HgPbSTe [R3m] was studied in revTPSS, where its cell volume per atom equals 35.0 Å³/atom.
trigonal Pb3SnZn2Te6 [P3m1] was studied in OFR2 (remark: doubtful: it includes the strain energy of another functional's geometry), where its formation energy equals -0.31 eV atom⁻¹.
trigonal CrS2 (chromium disulfide) [P-3m1] was studied in LDA (remark: doubtful: it includes the strain energy of another functional's geometry), where its formation energy equals -0.83 eV atom⁻¹.
Within PET-OMat-S (machine-learned potential), tetragonal WNi8 [I4/mmm] (under uniaxial strain of -2.4% in the [100] direction) is found to have a cell volume per atom of 11.1 Å³/atom.
Within HSE, monoclinic MnGeS4 [C2/m] is found to have a net magnetic moment μ of 0.50 μ_B/atom.
Within rMS-RPBEl, tetragonal Nb2MoRu4Ag [P4/mmm] (-3% equibiaxial strain in (001), other strain components zero) is found to have an average DOS within approximately ±0.2 eV of the Fermi level of 0.732 states/eV per atom, an energy relative to the unstrained structure of 49.29 meV/atom and a mean biaxial stress (tension positive) of -17.84 GPa.
monoclinic Hf4Se2TeS5 [Cm] was studied in SCAN+rVV10, where its formation energy equals -1.61 eV atom⁻¹.
Within r²SCAN, kagome iron germanide (under uniaxial strain of +0.8% in the [11-20] direction) is found to have an average DOS within approximately ±0.2 eV of the Fermi level of 0.524 states/eV per atom, a spin polarization near the Fermi level of 1.06 % and a maximum local spin moment of 2.384 μ_B. Experimentally, unstrained FeGe (P6/mmm) has an ordered moment of 1.6 μB (single crystal, for Fe, 4.2 K, single-crystal neutron diffraction).
WMoSe4 [Cmm2] was studied in rSCAN (remark: doubtful: it includes the strain energy of another functional's geometry), where its formation energy equals -0.69 eV atom⁻¹.
Within PET-OMAD-S (machine-learned potential), IrRhIn4 [P4/mmm] is found to have a lowest optical phonon frequency at Γ (imaginary shown as negative) of 77.03 cm⁻¹.
orthorhombic V2Pd2GeSi [Pmc21] was studied in AM05, where its calculated energy gap equals 0.00 eV.
Within SevenNet-l3i5+D3(BJ) (machine-learned potential), K4ThO4 [C2/m] (remark: without LO-TO splitting) is found to have a highest Γ-point phonon frequency of 475 cm⁻¹.
Within HISS, V4Cu [Fmmm] (at 12 GPa) is found to have a calculated energy gap of 0.00 eV.
Within PET-MAD-S 1.6 (machine-learned potential), cubic Fr2TeCl6 [Fm-3m] ((110) biaxial strain, ε = +2.4%) is found to have a cell volume per atom of 32.6 Å³/atom.
tetragonal CeAu2P2 [I4/mmm] was studied in PET-OMat-S (machine-learned potential), where its cell volume per atom equals 19.2 Å³/atom.
C6H2B2Cl2Se4 [P-1] (at 2 GPa) was studied in PBEsol+D3(BJ), where its me* equals 1.31 m_e.